DFT (LDA) predicts that ThO2 (thorium oxide) (I4_1/amd, tetragonal) has a ΔE vs. fluorite phase of 325.9 meV atom⁻¹. DFT-r2SCAN gives Rb3MnCu2F9 (P4/mmm, tetragonal) a largest atomic spin magnetic moment of 4.460 μ_B. DFT-PBEsol predicts that MgCdH3F (Amm2, orthorhombic) (in the unit cell of MgHgH3F) has an avg. NN distance r_NN of 1.935 angstrom and an avg. 1NN shell distance (Cd site) of 1.887 angstrom. vdW-DF-C09 gives ordered NbAs0.5P0.5 (Imm2, orthorhombic) ((001)-plane biaxial strain: -0.8%) (remark: doubtful) an average band velocity magnitude at E_F of 3.132 10⁵ m/s. DFT-r2SCAN gives LaTaSe4 (Cmc2_1, orthorhombic) (at a pressure of 1.5 GPa) a theoretical bandgap energy of 0.2 eV. DFT-PBEsol gives Li2BiNbO6 (R-3) (on the lattice of Li2TaNbO6) an electron effective mass m* of 0.69 m_0. DFT-r2SCAN gives cubic potassium silicofluoride (Fm-3m, cubic) a lowest q = 0 optical phonon frequency ν_opt (minus sign if imaginary) of 68.85 cm-1, an average electronic part of the relative permittivity of 1.863, a zero-frequency electronic refractive index (directional average) of 1.365 and an optical birefringence (extraordinary minus ordinary) of 0.000. Measurements on K2SiF6 (Fm-3m) find a refractive index of 1.3391 (I1_1 type, at 589 nm). DFT-PBE gives FeCoSi4 (Cmce, orthorhombic) a net magnetization of 0.0 Bohr magnetons per atom. DFT-PBEsol predicts that Li2Ca2Mg2O5 (P-3m1, trigonal) (in the unit cell of Li2Sr2Mg2O5) has a theoretical bandgap energy of 3.5 eV. PBE+D3(BJ) gives Fe4STe3 (I4mm) a density of electronic states g(E) within roughly 0.2 eV on either side of the Fermi level of 0.703 states/eV per atom, a spin polarisation near the Fermi level of 13.81 % and a largest atomic spin magnetic moment of 1.837 μ_B. DFT-PBE predicts that Co2GeSi (P4/mmm) has a net magnetization of 0.2 Bohr magnetons per atom. DFT-PBE gives CdSnSTe (P4/mmm) a V/N of 27 Å³/atom. MACE-MPA-0+D3(BJ) (machine-learned potential) predicts that BiPTe2 (P3m1) has a lowest q = 0 optical phonon frequency ν_opt (minus sign if imaginary) of 21.61 cm-1. Stillinger-Weber (force field) predicts that Cd3HgSTe3 (Pmm2) has a V/N of 31 Å³/atom. PBE+D3(BJ) gives BiSb3Te6 (R3m, rhombohedral) a cell parameter a of 4.302 angstrom, a lattice parameter c of 59.87 angstrom, a density ρ of 6.955 g/cm^3, an avg. NN distance r_NN of 3.049 angstrom, a min. Bi–1NN distance of 3.060 angstrom and a maximum first-shell bond length around bismuth of 3.231 angstrom. PBE+D3(BJ) gives AlB5P6 (P-62m, hexagonal) (at a pressure of 6 GPa) (remark: doubtful) a density of electronic states g(E) within roughly 0.4 eV on either side of the Fermi level of 0.118 states/eV per atom. DFT (LDA) gives InGa2As2Sb (P3m1, trigonal) a cell parameter a of 4.178 angstrom, a lattice parameter c of 10.25 angstrom, a density ρ of 5.636 g/cm^3, an avg. NN distance r_NN of 2.509 angstrom, a min. As–1NN distance of 2.421 angstrom and a maximum first-shell bond length around arsenic of 2.618 angstrom. PET-OMat-S (machine-learned potential) gives ordered AlSe0.25S0.75 (Pm, monoclinic) (remark: without LO-TO splitting) a top zone-centre optical mode of 464 cm-1. r2SCAN+D3(BJ) gives IrCu (C2/m, monoclinic) a V/N of 13 Å³/atom. DFT (LDA) predicts that Nb2WMoSe8 (Imm2, orthorhombic) (remark: doubtful: it includes the strain energy of another functional's geometry) has an E_f of -0.7 eV atom⁻¹. MACE-MPA-0 (machine-learned potential) predicts that ordered Al1.5Ga0.5O3 (R3, rhombohedral) has a V/N of 9 Å³/atom. Tersoff (force field) gives SiGe11 (P3m1, trigonal) (-0.75% [11-20] uniaxial strain) an E(ε) − E(0) of 0.566 meV atom⁻¹ and a uniaxial stress σ (positive in tension) of -1.077 GPa. vdW-DF-cx predicts that alpha-germanium(II) telluride has a theoretical smallest valence-to-conduction band gap at the same k-point of 0.689 eV. DFT-PBE predicts that ordered CGe0.6Si0.4 (Cm, monoclinic) has a density ρ of 4.704 g/cm^3, an avg. NN distance r_NN of 1.835 angstrom, a cell parameter a of 10.64 angstrom, a lattice constant b of 3.200 angstrom, a lattice parameter c of 7.892 angstrom and a β angle of the conventional unit cell of 118.6 degrees. mBJ predicts that ScLaBiFeO6 (R3) (+1.6% biaxial strain in the (0001) plane) has a largest atomic spin magnetic moment of 4.106 μ_B. vdW-DF2 predicts that ScPb2PS6 (Fm-3m) (at 4 GPa) has a density of electronic states g(E) within roughly 0.2 eV on either side of the Fermi level of 0.602 states/eV per atom. DFT-PBEsol predicts that Mn3Ir (P6_3/mmc, hexagonal) has a density of electronic states g(E) within roughly 0.2 eV on either side of the Fermi level of 1.099 states/eV per atom. SCAN predicts that wurtzite carborundum (strained +2.25% in shear between [1-100] and [0001]) has a theoretical smallest valence-to-conduction band gap at the same k-point of 4.473 eV. In the lab, unstrained SiC (3C, F-43m) shows a smallest direct gap of 6.0 eV (298 K). DFT-PBEsol predicts that SrAgSeF (P4/nmm) has a V/N of 20 Å³/atom. DFT-PBE predicts that B2 iron rhodium ((001)-plane biaxial strain: -4.5%) has a net magnetization of 2.0 Bohr magnetons per atom. When unstrained FeRh (CsCl-type, Pm-3m) is measured, the saturation moment per atom is 1.85 μB (polycrystal, 52.0 at.% Rh; high-temperature ferromagnetic phase, extrapolated to 0 K, magnetization). revTPSS predicts that rock-salt TiN (Fm-3m) has a V/N of 10 Å³/atom. As measured, TiN (Fm-3m) has a volume of 9.49 Å³/atom (diffraction). DFT-PBE gives Cr3Se4 (C2/m, monoclinic) a density of electronic states g(E) within roughly 0.2 eV on either side of the Fermi level of 0.300 states/eV per atom, a spin polarisation near the Fermi level of 99.85 % and a largest atomic spin magnetic moment of 3.903 μ_B. When it is measured, the ordered moment is 4 μB (for Cr, 4.2 K, Cr I site).